NiAsO₃ in R-3
functional: r²SCAN+U
bulk modulus: 64 GPa

CdAg₂SiTe₂Se₂ in P1
functional: r²SCAN+rVV10
bulk modulus: 35 GPa

Cd₂Pt₃ in P4/m
functional: r2SCAN meta-GGA
total magnetic moment per atom: 0.00 μB per atom

MnWO4 in P2/c
functional: r²SCAN+U
shear modulus of elasticity: 55 GPa
Young's modulus of elasticity: 145 GPa

SnGa₂₆N₂₇ in Fm-3m
functional: r²SCANh
ΔH_f: -0.15 eV per atom

CuLaS₂ in P2₁/c
functional: HSE06 hybrid DFT
calculated smallest direct band-gap energy E_g,dir: 2.19 eV
calculated E_gap with SO coupling: 2.18 eV

TaHfC₂ in R-3m
functional: r2SCAN meta-GGA
ρ: 13.58 g/cc
energy relative to competing phases: -15 meV/atom
atomization energy per atom: 8.32 eV per atom
N(E_F): 0.27 per eV per atom
observed: Ta0.5Hf0.5C (alloy, rock salt, Fm-3m): density = 13.6 g/cm³ (X-ray diffraction)

VTi₅C₄ in C2/m
functional: r2SCAN meta-GGA
volume per atom: 11.7 Å³ per atom

rubidium hexafluorohafnate(IV) (Rb₂HfF₆) in P-3m1
functional: r2SCAN meta-GGA
ΔH_f: -3.70 eV per atom

orthorhombic copper(II) sulphide
functional: r2SCAN meta-GGA
ρ: 4.75 g/cc
energy relative to competing phases: 8 meV/atom
atomization energy per atom: 3.70 eV per atom
N(E_F): 0.28 per eV per atom
observed: CuS (P63/mmc): cohesive energy = 670.2 kJ/mol (standard enthalpy of atomisation at 298 K); CuS (covellite, P63/mmc): density = 4.76 g/cm³ (natural, 0.14% Fe, 0.11% insoluble)

MoLiS₂ in P-1
functional: r2SCAN meta-GGA
volume per atom: 15.4 Å³ per atom
observed: volume = 15.02 Å³/atom (diffraction)

Be₂CdSe₃ in Cmc2₁
functional: HSE06 hybrid DFT
volume per atom: 20.2 Å³ per atom

RhYGe in Pnma
functional: r2SCAN meta-GGA
bulk modulus: 127 GPa

Ga₂NiSe₄ in P-3m1
functional: r²SCAN+rVV10
volume per atom: 22.5 Å³ per atom

BiZnNi in F-43m, (111) surface plane, non-spin-polarized
functional: r2SCAN meta-GGA
surface energy: 0.78 J/m²

Sc2MgGa2 in P4/mbm
functional: r2SCAN meta-GGA
ΔH_f: -0.57 eV per atom

ZnNi₁₅Ge₄ in P4/mmm
functional: r2SCAN meta-GGA
shear modulus of elasticity: 98 GPa
Young's modulus of elasticity: 254 GPa

PtSr₂Ge in P2₁/m, (10-1) surface plane
functional: RPBE
CO adsorption energy (RPBE): -1.38 eV

Zr₈ZnN₄ in I4/m, anion: N
functional: r2SCAN meta-GGA
hydrolysis energy (forming NH₃): -2.83 eV per H₂O

Ag₂SiTeS₂ in Imm2, (010) surface plane
functional: r²SCAN+rVV10
ionization potential: 5.26 eV

Bi₄SiTe₇ in P-3m1
functional: r²SCAN+D4
ρ: 7.22 g/cc
energy relative to competing phases: 79 meV/atom

TaMo2Be2 in P4/mbm
functional: r2SCAN meta-GGA
ρ: 10.07 g/cc
energy relative to competing phases: 6 meV/atom
atomization energy per atom: 5.64 eV per atom
N(E_F): 0.32 per eV per atom

In₂La₅ in C2/c, (201) surface plane
functional: r2SCAN meta-GGA
surface energy: 0.82 J/m²

MoHg₈Ag₁₆Si₇O₃₂ in P2
functional: r2SCAN meta-GGA
ρ: 7.35 g/cc
energy relative to competing phases: 87 meV/atom
atomization energy per atom: 3.99 eV per atom
N(E_F): 0.06 per eV per atom